DFT results

monoclinic Gd2O3 was studied in PBEsol, where its maximum local spin moment equals 6.851 Bohr magnetons.
PtMnTe4 (P2/m) was studied in HSE12s (remark: not the ground state), where its maximum local spin moment equals 4.359 Bohr magnetons.
Within TASK, KLu2FeO6 (R-3) is found to have a maximum local spin moment of 2.871 Bohr magnetons.
Ca1 F6 Re1 (R-3, rhombohedral) (biaxially strained by -1% in the (11-20) plane) was studied in PBEsol, where its maximum local spin moment equals 1.701 Bohr magnetons, its strain-induced change in total energy equals 0.371 meV atom⁻¹ and its mean in-plane stress σ∥ (positive = tensile) equals -0.305 GPa.
Within HSE06, F6 Rh1 Zn1 (R-3, rhombohedral) (biaxially strained by +0.8% in the (0001) plane) is found to have a maximum local spin moment of 0.796 Bohr magnetons.
O7 Ta1 Ti3 (C2221, orthorhombic) was studied in HSE06, where its maximum local spin moment equals 0.750 Bohr magnetons.
Measurements on Ba1 Bi2 Mn2 (I4/mmm) find an ordered moment of 3.83 μB (ThCr2Si2-type, single crystal, for Mn, 4 K, single-crystal neutron diffraction). Ba1 Bi2 Mn2 (I4/mmm, tetragonal) was studied in PBEsol, where its maximum local spin moment equals 3.825 Bohr magnetons and its average DOS within approximately ±0.2 eV of the Fermi level equals 0.130 states/eV per atom.
Se2 V1 (R3m, rhombohedral) (at 2 GPa) was studied in MGGAC, where its maximum local spin moment equals 1.142 Bohr magnetons.
Within LDA, MgVO3 (Cmcm) is found to have a maximum local spin moment of 1.102 Bohr magnetons.
Br5 Cl1 Cs2 V2 (Amm2, orthorhombic) was studied in r²SCAN+rVV10 (remark: not the ground state), where its maximum local spin moment equals 2.612 Bohr magnetons.
Mn3HgSe2Te2 (P3m1) was studied in r2SCAN (remark: not the ground state), where its maximum local spin moment equals 4.580 Bohr magnetons.
Mg2 Mn5 S1 Te6 (R3m, rhombohedral) (at the lattice parameters of Mg2Zn5STe6) was studied in HSE06, where its maximum local spin moment equals 4.632 Bohr magnetons.
H6 Na3 V1 (R-3, rhombohedral) (at the lattice parameters of Na3CrH6) was studied in r2SCAN, where its maximum local spin moment equals 1.379 Bohr magnetons.
Within HSE06+D3(BJ), I4 Mg1 V1 (P2/m, monoclinic) is found to have a maximum local spin moment of 2.796 Bohr magnetons.
Sn2Mn2S3Te (Pm) was studied in PBEsol, where its maximum local spin moment equals 3.659 Bohr magnetons.
Mo1 O6 Y3 (R-3, rhombohedral) was studied in GAM, where its maximum local spin moment equals 2.559 Bohr magnetons.
CuAgSe4O10 (P-1) was studied in rVV10, where its maximum local spin moment equals 0.478 Bohr magnetons.
Within WC, O4 Rb4 Ru1 (C2/m, monoclinic) (shear strain of +3.38% between the [100] and [010] directions) is found to have a maximum local spin moment of 1.253 Bohr magnetons.
Within HSE06, Ca1 Mn2 P2 (P-3m1, trigonal) (remark: doubtful: it relaxed to a cell whose proportions differ from the given one's by over 8%) is found to have a maximum local spin moment of 4.516 Bohr magnetons.
Ca1 O3 V1 (Cmcm, orthorhombic) was studied in MVS, where its maximum local spin moment equals 1.017 Bohr magnetons.
Ag2 Ce1 Cl6 Cs1 (R3, rhombohedral) (at the lattice parameters of CsNa2CeCl6) was studied in HSE06, where its maximum local spin moment equals 0.985 Bohr magnetons.
IrCoNi2Si2 (P4mm) (on the lattice of IrPdNi2Si2) was studied in HSE06, where its maximum local spin moment equals 1.808 Bohr magnetons.
Within PBEsol, Cl4 Fr2 I2 Mn1 (I4/mmm, tetragonal) (biaxially strained by -1% in the (001) plane) is found to have a maximum local spin moment of 2.898 Bohr magnetons, a strain-induced change in total energy of 0.444 meV atom⁻¹ and a mean in-plane stress σ∥ (positive = tensile) of -0.212 GPa.
Within optB86b-vdW, Fe1 Sb1 V1 (P63/mmc, hexagonal) (+3% uniaxial strain parallel to [1-100]) (remark: doubtful) is found to have a maximum local spin moment of 0.000 Bohr magnetons.